We ran PBEsol on HfTi3Si4 in P21/m and found that its formation energy is -0.86 eV per atom.
We ran PET-MAD-S 1.6 (machine-learned potential) on pyrite P2Pt and found that its formation energy is -0.79 eV per atom.
We ran PBEsol on HfSi2Zr in P2_1/c and found that its formation energy is -0.96 eV per atom.
When a 2D slab of Hf4S3Se4Te is calculated with r²SCAN (remark: doubtful: it includes the strain energy of another functional's geometry), the formation energy is -1.57 eV per atom.
We ran PBE+D3(BJ) on Mo3ReS6Se2 in P3m1 and found that its formation energy is -0.77 eV per atom.
We ran r²SCAN on AlO7Si2Y in C2 (remark: doubtful: it includes the strain energy of another functional's geometry) and found that its formation energy is -3.34 eV per atom.
We ran PBEsol on Hf2N5W3 in I4/mmm and found that its formation energy is -0.78 eV per atom.
We ran MACE-MPA-0 (machine-learned potential) on PbSnSr in P6_3/mmc and found that its formation energy is -0.41 eV per atom.
We ran rSCAN on AsGa2N in P3m1 (remark: doubtful: it includes the strain energy of another functional's geometry) and found that its formation energy is -0.20 eV per atom.
When Ni5Zr in F-43m is calculated with LDA, the formation energy is -0.36 eV per atom. Measurements on Ni5Zr (F-43m) find a formation enthalpy of -209.9 kJ/mol (powder, calorimetry).
When AlGaLuN3 in Imm2 is calculated with BLYP (remark: doubtful: it includes the strain energy of another functional's geometry), the formation energy is -0.91 eV per atom.
We ran LDA on Ag3Sn in Fm-3m and found that its formation energy is 0.00 eV per atom. Measurements on Ag3Sn (Pmmn) find a formation enthalpy of -0.04862 eV/atom (298.15 K, solid-state EMF at 327-427 K).
When ZrTiC2 in Pmmn is calculated with rSCAN (remark: doubtful: it includes the strain energy of another functional's geometry), the formation energy is -0.80 eV per atom.
We ran PET-MAD-S 1.6 (machine-learned potential) on Mg2SSe in P3m1 and found that its formation energy is -1.57 eV per atom.
We ran PET-OMat-S+D3(BJ) (machine-learned potential) on Cd3SeTe2 in P3m1 and found that its formation energy is -0.41 eV per atom.
When Se4SnZr in P-3m1 is calculated with r2SCAN+D3(BJ)-ATM (remark: doubtful: it includes the strain energy of another functional's geometry), the formation energy is -1.00 eV per atom.